First-principles data

Ag2 Pd1 (Immm, No. 71), under 9 GPa by DFT (PBE) → unit cell dimension a 2.837 angstrom, unit cell dimension b 3.951 angstrom, lattice parameter c 8.451 angstrom, ρ 11.29 g/cm^3, mean nearest-neighbour distance 2.799 angstrom, minimum distance from Ag to its nearest neighbors 2.796 angstrom
Ag1 Al9 Ir1 Ru1 (P4mm, No. 99) by DFT (r2SCAN) → near-Fermi-level density of states (DOS, window half-width ≈ 0.4 eV) 0.375 states/eV per atom
Ag1 Al4 Co2 Ni1 (Pmmm, No. 47), -1.5% [100] uniaxial strain by DFT (PBEsol) → net magnetic moment μ 0.11 μB/atom
Br1 Cr1 O1, ultrathin sheet, strained +1.5% along both in-plane axes by DFT (r2SCAN) → electron affinity 4.76 eV
Ba1 O3 Zr1 (I4/mcm, No. 140) by HSE06@PBE → calculated lowest direct bandgap 4.980 eV [measured: Ba1 O3 Zr1 (cubic perovskite, Pm-3m): smallest direct gap = 5.3 eV (Γ-Γ)]
TaSrSe2 (P-6m2) by DFT (PBE) (remark: doubtful: it includes the strain energy of another functional's geometry) → enthalpy of formation -0.66 eV/atom
cuprite (Cu₂O), -1.5% [111] uniaxial strain by rigid-ion Morse (force field) → V/N 12.9 A^3/atom [measured: unstrained Cu2O (Pn-3m): volume = 12.97 Å³/atom (diffraction)]
ordered SrZr₀.₅Ti₀.₅O₃ (Fm-3m, No. 225) by DFT (PBEsol) (remark: without LO-TO splitting) → highest Γ-point phonon frequency 845 cm⁻¹
Br1 In2 P1 (P-6m2, No. 187) by HSE06@PBE → calculated lowest direct bandgap 1.063 eV
O8 Sn1 Zr3 (R-3, No. 148) by HSE06@PBE → calculated electronic band gap 5.36 eV
B2 IrAl (Pm-3m) by PW91 → incompressibility 232 GPa
Heusler VFe₂Al by DFT (LDA) → V/N 11.0 A^3/atom
Cs4 Se4 Ti1 (P-43m, No. 215) by PET-OMAD-S (machine-learned potential) → incompressibility 13 GPa
MgPbO3 (R3c), at 5 GPa by DFT (r2SCAN) → V/N 11.6 A^3/atom
YAlN2 (Ima2) by PET-OMAD-S (machine-learned potential) → V/N 14.0 A^3/atom
ordered RbCl₀.₈I₀.₂ (P4/mmm, No. 123), at the lattice parameters of Cs₅Cl₄I by PET-MAD-S 1.6 (machine-learned potential) (remark: without LO-TO splitting) → highest Γ-point phonon frequency 141 cm⁻¹